Simulation summary

At the r²SCAN level, ZnTi6N4 [P-3m1, No. 164] (remark: the magnetic order is undecided) shows a largest atomic magnetic moment of 0.15 μB, a volume magnetization μ0M of 0.05 T and a spin polarization ratio at the Fermi energy (absolute value) of 1 %.
At the r²SCAN level, Ti6Cr7 [R-3m, No. 166] (remark: the magnetic order is undecided) shows a largest atomic magnetic moment of 0.60 μB, a volume magnetization μ0M of 0.02 T, a spin polarization ratio at the Fermi energy (absolute value) of 2 % and an energy of the lowest non-ferromagnetic order relative to the ferromagnetic state of 2 meV per magnetic atom.
At the r²SCAN level, AuCr7N16 [Amm2] shows a largest atomic magnetic moment of 1.95 μB, a volume magnetization μ0M of 0.11 T and a spin polarization ratio at the Fermi energy (absolute value) of 8 %.
According to r²SCAN, MnCo2Ga4 [Immm] has a largest atomic magnetic moment of 2.81 μB, a volume magnetization μ0M of 0.00 T and a spin polarization ratio at the Fermi energy (absolute value) of 0.00 %.
According to r²SCAN, pyrochlore Lu2V2O7 [Fd-3m, No. 227] has a largest atomic magnetic moment of 0.83 μB, a volume magnetization μ0M of 0.19 T and an energy of the lowest non-ferromagnetic order relative to the ferromagnetic state of 9 meV per magnetic atom. Experimentally, it has an ordered moment of 0.97 μB (powder, for V, 5 K, SQUID saturation moment per V) and a net moment of 0.176 μB/atom (at 5 K, by magnetisation measurements, on a polycrystal).
At the r2SCAN+rVV10 level, BaCu3O4 [Cmmm, No. 65] shows a largest atomic magnetic moment of 0.57 μB and a volume magnetization μ0M of 0.00 T.
According to r2SCAN+U, Y16Mo15O48Te [P-1, No. 2] has a largest atomic magnetic moment of 1.70 μB, a volume magnetization μ0M of 0.02 T and an energy of the lowest non-ferromagnetic order relative to the ferromagnetic state of -48 meV per magnetic atom.
At the r²SCAN level, Y2Co2Ge2C [C2/m, No. 12] shows a largest atomic magnetic moment of 0.71 μB, a volume magnetization μ0M of 0.00 T, a spin polarization ratio at the Fermi energy (absolute value) of 0.00 % and an energy of the lowest non-ferromagnetic order relative to the ferromagnetic state of -19 meV per magnetic atom.
At the r²SCAN level, LiEuH3 [Pm-3m] shows a largest atomic magnetic moment of 6.76 μB, a volume magnetization μ0M of 1.58 T, a spin polarization ratio at the Fermi energy (absolute value) of 100 % and an energy of the lowest non-ferromagnetic order relative to the ferromagnetic state of 26 meV per magnetic atom.
At the r²SCAN level, Y3N2 [R-3m, No. 166] (remark: the magnetic order is undecided) shows a largest atomic magnetic moment of 0.10 μB, a volume magnetization μ0M of 0.02 T, a spin polarization ratio at the Fermi energy (absolute value) of 9 % and an energy of the lowest non-ferromagnetic order relative to the ferromagnetic state of 2 meV per magnetic atom.
At the r²SCAN level, A-site-ordered perovskite CaCu3V4O12 shows a largest atomic magnetic moment of 0.68 μB, a volume magnetization μ0M of 0.06 T and a spin polarization ratio at the Fermi energy (absolute value) of 100 %.
According to r2SCAN+rVV10, In31RuTe16Se32 [Cm] (remark: the magnetic order is undecided) has a largest atomic magnetic moment of 0.51 μB, a volume magnetization μ0M of 0.00 T and an energy of the lowest non-ferromagnetic order relative to the ferromagnetic state of 0.0 meV per magnetic atom.
According to r²SCAN, Sc17Ir6MoO36 [P1, No. 1] (remark: the magnetic order is undecided) has a largest atomic magnetic moment of 1.60 μB, a volume magnetization μ0M of 0.05 T and an energy of the lowest non-ferromagnetic order relative to the ferromagnetic state of 0.0 meV per magnetic atom.
At the r²SCAN level, MnTaO4 [P-1, No. 2] shows a largest atomic magnetic moment of 3.23 μB, a volume magnetization μ0M of 0.00 T and an energy of the lowest non-ferromagnetic order relative to the ferromagnetic state of -23 meV per magnetic atom.
According to r²SCAN, MnNi5 [Cmmm] has a largest atomic magnetic moment of 3.54 μB, a volume magnetization μ0M of 1.24 T, a spin polarization ratio at the Fermi energy (absolute value) of 49 % and an energy of the lowest non-ferromagnetic order relative to the ferromagnetic state of 54 meV per magnetic atom.
At the r2SCAN+rVV10 level, Cr7(PO4)6 [P-1, No. 2] (remark: the magnetic order is undecided) shows a largest atomic magnetic moment of 3.07 μB, a volume magnetization μ0M of 0.12 T and an energy of the lowest non-ferromagnetic order relative to the ferromagnetic state of -28 meV per magnetic atom.